Calculated properties

## As1 Be1 Na1 in P6_3/mmc
GGA-PBEsol results
mean atomic volume: 19 Å^3/atom
observed: volume = 18.85 Å³/atom (diffraction)

## Bi1 Cs1 F6 K2 in R3, pressurized to 6 GPa
PET-MAD-S 1.6 (machine-learned potential) results
mean atomic volume: 18 Å^3/atom

## Al1 In2 N3 in Imm2
PET-MAD-S 1.6+D3(BJ) (machine-learned potential) results
mean atomic volume: 14 Å^3/atom

## Al9 Mo2 Nb1 in Fmmm
r²SCAN results
mean atomic volume: 15 Å^3/atom

## Mg2 Pd3 Sb1 in P-3m1, ε_biax = -2.4% in the (0001) plane
r2SCAN+SOC results
mean atomic volume: 16 Å^3/atom

## ZnCd4SSeTe3 in Cm
GGA-PBEsol results
mean atomic volume: 29 Å^3/atom

## B4 P3 Sb1 in P3m1
HSE12s results
mean atomic volume: 13 Å^3/atom

## MgCdS2 in P-4m2
GGA-PBEsol results
mean atomic volume: 24 Å^3/atom

## Bi2 Ge1 Se1 Te3 in R3m, ε_biax = +3.6% in the (11-20) plane
rVV10 results
mean atomic volume: 34 Å^3/atom

## Ag3 Ca1 Mg2 in P4/mmm
MACE-MPA-0 (machine-learned potential) results
mean atomic volume: 21 Å^3/atom

## AgNi7 in P4/mmm
r2SCAN+rVV10 results
mean atomic volume: 11 Å^3/atom

## delta-AuSn, +1% uniaxial deformation along [0001]
rev-vdW-DF2 results
mean atomic volume: 24 Å^3/atom
observed: unstrained AuSn (P63/mmc): volume = 22.35 Å³/atom (diffraction)

## S3 Se1 Zn4 in Amm2
r²SCAN results
mean atomic volume: 20 Å^3/atom

## Mo1 Pt2 in Immm, ε_biax = +0.8% in the (100) plane
r²SCAN results
mean atomic volume: 15 Å^3/atom
observed: unstrained Mo1 Pt2 (Immm): volume = 14.77 Å³/atom (diffraction)

## O4 Pb1 Si1 in I-4
r²SCAN results
mean atomic volume: 18 Å^3/atom

## Ge1 Ni2 Ru2 Si1 in P4mm
GGA-PBEsol results
mean atomic volume: 12 Å^3/atom